DFT results

PET-OMAD-S (machine-learned potential) gives Al2La2Se3Te (Pm, monoclinic) (remark: without LO-TO splitting) a highest zone-center phonon frequency of 318 cm⁻¹. GGA-PBEsol predicts that CMoN5Ti5 (P3m1, trigonal) (remark: without LO-TO splitting) has a highest zone-center phonon frequency of 677 cm⁻¹. r²SCAN gives BaFPSr (P4/nmm, tetragonal) (remark: without LO-TO splitting) a highest zone-center phonon frequency of 244 cm⁻¹. vdW-DF2 gives F2N2Zn (C2/m, monoclinic) (remark: without LO-TO splitting) a highest zone-center phonon frequency of 2418 cm⁻¹. Experimentally, unstrained BaO (Fm-3m) has a highest zone-centre phonon of 146 cm⁻¹ (infrared TO mode). r²SCAN gives NiAs-type BaO (P63/mmc, hexagonal) (-2.4% uniaxial strain along [1-100]) (remark: without LO-TO splitting) a highest zone-center phonon frequency of 436 cm⁻¹. GGA-PBEsol predicts that Mg3Se2Te (Imm2) (remark: without LO-TO splitting) has a highest zone-center phonon frequency of 289 cm⁻¹. GGA-PBEsol predicts that CuGeIn2Sr (I4mm, tetragonal) (remark: without LO-TO splitting) has a highest zone-center phonon frequency of 229 cm⁻¹. In experiments on unstrained La2MgO6Ti (P21/c), the highest zone-centre phonon is 722.2 cm⁻¹ (powder, Raman). r²SCAN gives La2MgO6Ti (C2/m, monoclinic) (+1.2% uniaxial strain along [001]) (remark: without LO-TO splitting) a highest zone-center phonon frequency of 720 cm⁻¹. GGA-PBEsol predicts that IrMo3Zr2 (R-3m, rhombohedral) (remark: without LO-TO splitting) has a highest zone-center phonon frequency of 308 cm⁻¹. HSE gives InNi4Y (F-43m, cubic) (remark: without LO-TO splitting) a highest zone-center phonon frequency of 296 cm⁻¹. HSE gives Sc3SeTe2 (P-3m1, trigonal) (-3% uniaxial strain along [0001]) (remark: without LO-TO splitting) a highest zone-center phonon frequency of 246 cm⁻¹. GGA-PBEsol predicts that AgRbS2Zn (C2/c, monoclinic) (on the lattice of RbNaZnS2) (remark: without LO-TO splitting) has a highest zone-center phonon frequency of 288 cm⁻¹. GGA-PBEsol predicts that ZrVNb2N4 (P3m1) (remark: without LO-TO splitting) has a highest zone-center phonon frequency of 673 cm⁻¹. r²SCAN gives GaAlAsSb (Pmm2) (remark: without LO-TO splitting) a highest zone-center phonon frequency of 349 cm⁻¹. MACE-MPA-0 (machine-learned potential) predicts that Be2HgTe6Zn3 (P3m1, trigonal) (remark: without LO-TO splitting) has a highest zone-center phonon frequency of 476 cm⁻¹. HSE gives LaAgO (P4/nmm) (remark: without LO-TO splitting) a highest zone-center phonon frequency of 443 cm⁻¹.